First-principles data

Q: What does G₀W₀@r²SCAN, with the vacuum from r²SCAN give for the (100) facet of TiCa6O8 in Fm-3m (remark: from the mean of two faces 0.4 eV apart)?
A: The ionisation energy by G0W0 is 6.13 eV and the electron affinity by G0W0 is 0.06 eV.

Task: estimate the HSE06, as a correction to r²SCAN+rVV10 result for the (010) facet of InScS3 in Cmc21.
Answer: ionisation energy by HSE06 at the most stable face 6.73 eV and electron affinity by HSE06 4.13 eV

Q: What does r²SCAN give for Ni9Li13O22 in P-1 (remark: the magnetic order is undecided)?
A: The net moment is 0.1 μB/atom.

Task: estimate the a hybrid's calculation of manganese's light (HSE06 ΔSCF on r²SCAN+U's structure, scaled to measurement) result for double perovskite MgLa2GeO6.
Answer: energy of Mn²⁺'s emission 1.553 eV

Q: What does r²SCAN give for Al5As3Se3 in Cm?
A: The shear modulus is 33 GPa and the Young's modulus is 83 GPa.

Q: What does r²SCAN give for Er3Tb2Ge4 in P21/c?
A: The mean energy of a set of vacancies is 1.81 eV.

Q: What does r²SCAN+rVV10, against HSE06's band edges give for interstitial H (H(i)) in titanium(IV) sulfide in R-3m?
A: The formation energy of interstitial H⁺ at the valence-band top is 0.33 eV.

Task: estimate the r²SCAN result for the (001) facet of Pd2S3 in Pmmn.
Answer: adsorption energy of O by r2SCAN 1.82 eV, adsorption energy of OH by r2SCAN 1.96 eV and adsorption energy of O less that of OH by r2SCAN -0.13 eV

Task: estimate the r²SCAN result for the (310) facet of Sn2Ni4Ca in I4/mcm (no spin).
Answer: work function 4.1 eV

Q: What does r²SCAN+rVV10 give for the (001) facet of Ni3W in Pmmn (no spin)?
A: The work function is 5.0 eV.

Task: estimate the r²SCAN result for the (110) facet of orthorhombic beryllium silicon nitride in Pna21.
Answer: ionization energy 5.5 eV

Q: What does r²SCAN+rVV10 give for diyttrium carbide electride (no spin)?
A: The density is 4.58 g/cm³, the cohesive energy is 5.88 eV/atom and the states at Fermi level is 0.909 per eV per atom.